r2SCAN predicts that Co21Ge2B6 in Fm-3m has a zero-point volume expansion of 0.77 % of volume, a V(300 K) of 9.79 Å³ per atom, a crystal density (300 K) of 8.46 g/cm^3, a static bulk modulus of 233 GPa, a bulk modulus of elasticity at 0 K of 225 GPa and a bulk modulus of elasticity at 300 K of 218 GPa.

r2SCAN gives D03-ordered Fe3Co a zero-point volume expansion of 0.56 % of volume, a V(300 K) of 11.56 Å³ per atom, a crystal density (300 K) of 8.13 g/cm^3, a static bulk modulus of 195 GPa, a bulk modulus of elasticity at 0 K of 191 GPa and a bulk modulus of elasticity at 300 K of 186 GPa.

r2SCAN predicts that Ir3Si in I4/mcm has a zero-point volume expansion of 0.29 % of volume, a V(300 K) of 13.82 Å³ per atom, a crystal density (300 K) of 18.17 g/cm^3, a static bulk modulus of 323 GPa, a bulk modulus of elasticity at 0 K of 319 GPa and a bulk modulus of elasticity at 300 K of 313 GPa. When Ir3Si (I4/mcm) is measured, the density is 18.52 g/cm³ (SeTl type).

r²SCAN+rVV10 gives 3R-NbS2 a zero-point volume expansion of 0.41 % of volume, a V(300 K) of 19.92 Å³ per atom, a crystal density (300 K) of 4.36 g/cm^3, a static bulk modulus of 37 GPa, a bulk modulus of elasticity at 0 K of 36 GPa and a bulk modulus of elasticity at 300 K of 34 GPa. Experiment gives it a density of 4.4 g/cm³ (rhombohedral, 298 K) and a bulk modulus of 57 GPa (3-layer polytype, powder X-ray diffraction in a diamond anvil cell to 14 GPa).

r2SCAN predicts that C54-TiSi2 has a zero-point volume expansion of 0.68 % of volume, a V(300 K) of 14.13 Å³ per atom, a crystal density (300 K) of 4.08 g/cm^3, a static bulk modulus of 146 GPa, a bulk modulus of elasticity at 0 K of 143 GPa and a bulk modulus of elasticity at 300 K of 140 GPa. In experiments on it, the volume is 14.14 Å³/atom (diffraction), the density is 4.08 g/cm³ (X-ray density, X-ray diffraction) and the bulk modulus is 148.9 GPa (single crystal, Hill average of Nakamura's measured elastic constants).

r2SCAN predicts that Cu3Au-type MnNi3 has a zero-point volume expansion of 0.57 % of volume, a V(300 K) of 11.31 Å³ per atom, a crystal density (300 K) of 8.48 g/cm^3, a static bulk modulus of 188 GPa, a bulk modulus of elasticity at 0 K of 184 GPa and a bulk modulus of elasticity at 300 K of 179 GPa. Experimentally, it has a volume of 11.60 Å³/atom (diffraction).

r2SCAN gives Nb in Im-3m a zero-point volume expansion of 0.26 % of volume, a V(300 K) of 18.15 Å³ per atom, a crystal density (300 K) of 8.50 g/cm^3, a static bulk modulus of 174 GPa, a bulk modulus of elasticity at 0 K of 172 GPa and a bulk modulus of elasticity at 300 K of 170 GPa. As measured, Nb (Im-3m) has a volume of 18.07 Å³/atom (diffraction), a density of 8.5 g/cm³ (298 K) and a bulk modulus of 170.2 GPa (bcc).

r2SCAN predicts that Ti2InN MAX phase has a zero-point volume expansion of 0.62 % of volume, a V(300 K) of 14.46 Å³ per atom, a crystal density (300 K) of 6.45 g/cm^3, a static bulk modulus of 149 GPa, a bulk modulus of elasticity at 0 K of 144 GPa and a bulk modulus of elasticity at 300 K of 140 GPa. Experimentally, Ti2InN (P63/mmc) has a density of 6.54 g/cm³ (hexagonal, X-ray density).

r2SCAN predicts that CaCdGe in P-62m has a zero-point volume expansion of 0.52 % of volume, a V(300 K) of 23.36 Å³ per atom, a crystal density (300 K) of 5.33 g/cm^3, a static bulk modulus of 56 GPa, a bulk modulus of elasticity at 0 K of 54 GPa and a bulk modulus of elasticity at 300 K of 52 GPa.

r2SCAN gives Ni20Ga3B6 in Fm-3m a zero-point volume expansion of 0.67 % of volume, a V(300 K) of 9.82 Å³ per atom, a crystal density (300 K) of 8.45 g/cm^3, a static bulk modulus of 236 GPa, a bulk modulus of elasticity at 0 K of 230 GPa and a bulk modulus of elasticity at 300 K of 225 GPa.

r2SCAN predicts that Ir2Si in Pnma has a zero-point volume expansion of 0.31 % of volume, a V(300 K) of 13.55 Å³ per atom, a crystal density (300 K) of 16.85 g/cm^3, a static bulk modulus of 300 GPa, a bulk modulus of elasticity at 0 K of 296 GPa and a bulk modulus of elasticity at 300 K of 290 GPa. Experimentally, it has a density of 17.066 g/cm³ (X-ray).

r2SCAN gives CaF2-type CoSi2 a zero-point volume expansion of 0.64 % of volume, a V(300 K) of 12.64 Å³ per atom, a crystal density (300 K) of 5.04 g/cm^3, a static bulk modulus of 197 GPa, a bulk modulus of elasticity at 0 K of 192 GPa and a bulk modulus of elasticity at 300 K of 189 GPa. Experimentally, it has a volume of 12.87 Å³/atom (diffraction) and a density of 4.94 g/cm³ (fluorite, pycnometry). Experimentally, CoSi2 (Fm-3m) has a bulk modulus of 158 GPa (298 K, 660 Å film on Si(100), from fitted C11 and C12, Brillouin scattering).

r2SCAN gives orthorhombic Mo2C a zero-point volume expansion of 0.45 % of volume, a V(300 K) of 12.50 Å³ per atom, a crystal density (300 K) of 9.03 g/cm^3, a static bulk modulus of 307 GPa, a bulk modulus of elasticity at 0 K of 302 GPa and a bulk modulus of elasticity at 300 K of 299 GPa. As measured, it has a density of 9.18 g/cm³ (orthorhombic, 298 K) and a bulk modulus of 307 GPa (by high-pressure x-ray diffraction).

r2SCAN predicts that ε-Ti2N in P42/mnm has a zero-point volume expansion of 0.64 % of volume, a V(300 K) of 12.38 Å³ per atom, a crystal density (300 K) of 4.91 g/cm^3, a static bulk modulus of 216 GPa, a bulk modulus of elasticity at 0 K of 211 GPa and a bulk modulus of elasticity at 300 K of 209 GPa. Experiment gives it a volume of 12.37 Å³/atom (diffraction) and a density of 4.91 g/cm³ (X-ray density).

r2SCAN gives Ni3Sn4 in C2/m a zero-point volume expansion of 0.45 % of volume, a V(300 K) of 17.98 Å³ per atom, a crystal density (300 K) of 8.59 g/cm^3, a static bulk modulus of 111 GPa, a bulk modulus of elasticity at 0 K of 109 GPa and a bulk modulus of elasticity at 300 K of 104 GPa. Measurements on Ni3Sn4 (C2/m) find a volume of 17.86 Å³/atom (diffraction) and a density of 8.65 g/cm³ (298 K).

r2SCAN predicts that Ti8CN7 in Fm-3m has a zero-point volume expansion of 0.75 % of volume, a V(300 K) of 9.66 Å³ per atom, a crystal density (300 K) of 5.30 g/cm^3, a static bulk modulus of 291 GPa, a bulk modulus of elasticity at 0 K of 283 GPa and a bulk modulus of elasticity at 300 K of 280 GPa.